Calculated properties

* Ti2ZnN (space group Cmcm), compare: mixture: DFT-PBEsol volume in PBEsol 12.33 Å³ per atom, formation energy in PBEsol -1.179 eV per atom
* Zr2Ni2Si3 (space group Cmcm), compare: mixture: DFT-PBEsol volume in PBEsol 14.44 Å³ per atom, formation energy in PBEsol -0.895 eV per atom
* hcp Fe (space group P63/mmc), compare: elements: DFT-PBEsol volume in PBEsol 9.81 Å³ per atom, formation energy in PBEsol 0.008 eV per atom, largest moment on an atom in PBEsol 0.00 μB [experiment: Fe (Im-3m): volume 11.78 Å³/atom (diffraction)]
* ScTi15N8 (space group Imm2), compare: mixture: DFT-PBEsol volume in PBEsol 12.20 Å³ per atom, formation energy in PBEsol -1.443 eV per atom
* layered perovskite Sr2IrO4, compare: mixture: DFT-PBEsol volume in PBEsol 13.61 Å³ per atom, formation energy in PBEsol -2.059 eV per atom, largest moment on an atom in PBEsol 0.00 μB [experiment: volume 13.89 Å³/atom (diffraction)]
* Zr3TiN4 (space group R-3m), compare: mixture: DFT-PBEsol volume in PBEsol 11.18 Å³ per atom, formation energy in PBEsol -1.895 eV per atom
* In6WO12 (space group R-3), compare: mixture: DFT-PBEsol volume in PBEsol 12.32 Å³ per atom, formation energy in PBEsol -1.750 eV per atom [experiment: volume 12.19 Å³/atom (diffraction)]
* TaCoB (space group Pmmn), compare: elements: DFT-PBEsol volume in PBEsol 10.64 Å³ per atom, formation energy in PBEsol -0.684 eV per atom, largest moment on an atom in PBEsol 0.00 μB
* AlGeO3 (space group P-31m), compare: mixture: DFT-PBEsol volume in PBEsol 11.73 Å³ per atom, formation energy in PBEsol -2.318 eV per atom
* modified spinel Mg2SiO4, compare: structure: DFT-PBEsol volume in PBEsol 9.67 Å³ per atom, formation energy in PBEsol -2.848 eV per atom [experiment: volume 9.61 Å³/atom (diffraction), formation enthalpy -2142 kJ/mol (β, 298 K)]
* FeCo4 (space group I4/m), compare: elements: DFT-PBEsol volume in PBEsol 10.74 Å³ per atom, formation energy in PBEsol 0.063 eV per atom, largest moment on an atom in PBEsol 2.62 μB
* Ca6ZrS8 (space group Fm-3m), compare: mixture: DFT-PBEsol volume in PBEsol 23.32 Å³ per atom, formation energy in PBEsol -2.090 eV per atom